Simulation summary

NaY2MgIrH12 in R3m, no. 160 was studied in r2SCANh, where its ΔH_f equals -0.44 eV per atom.
SrAgHfTaO6 in P21, no. 4 (temperature: 300) was studied in hybrid DFT (HSE06), where its κ_L,c (300 K, BTE, HSE06) equals 1.81 W/mK.
TlIn8Pb2 in I4/mmm, no. 139 was studied in DFT (r2SCAN), where its ΔH_f equals 0.01 eV per atom.
Within r2SCAN with the gap of HSE06, with independent particles, TmGeO in P63mc, no. 186 is found to have an extinction coefficient κ of the film at a wavelength of 365 nm of 1.82 and a n_film(365 nm) of 4.13.
SbSe in P-3m1, no. 164 was studied in r2SCAN with spin-orbit coupling, where its E_inv (r2SCAN, negative for inverted bands) equals -0.15 eV.
Within optB86b-vdW, PtGe2 in Cmce is found to have a cell volume per atom of 17.5 Å³ per atom. As measured, PtGe2 (Pnnm) has a volume of 17.39 Å³/atom (diffraction).
Within DFT (r2SCAN), a (100) slab of L10 CoPt in P4/mmm, no. 123 is found to have a work function Φ of 4.67 eV.
Y3ScO6 in R-3, no. 148 was studied in hybrid DFT (HSE06), where its calculated energy gap equals 6.22 eV.
Within DFT-PBEsol, RuZn5 in Immm, no. 71 is found to have a ΔH_f of -0.11 eV per atom.
A (2-1-16) slab of Rh8Zn3Si5 in R3, no. 146 was studied in DFT (r2SCAN), where its surface energy σ equals 1.78 J m⁻².
Within r2SCAN+rVV10, BaW6Te6 in P-6 is found to have a ΔH_f of -0.35 eV per atom.
LaAc2BiThO4Te in P4/nmm (temperature: 300) was studied in Boltzmann equation in r2SCAN, where its Tr(κ_L)/3 at 300 K from DFT (r2SCAN) and the Boltzmann transport equation equals 5.50 W/mK, its smallest principal value of the lattice thermal conductivity tensor at 300 K calculated with the r²SCAN functional equals 1.60 W/mK, its maximum-to-minimum directional phonon thermal conductivity ratio at 300 K from the r²SCAN functional equals 4.7, its mean relative phonon linewidth at 300 K (r2SCAN) equals 1.6 % and its fraction of the phonon thermal conductivity carried by interband tunneling at 300 K (r2SCAN BTE) equals 3.36 %.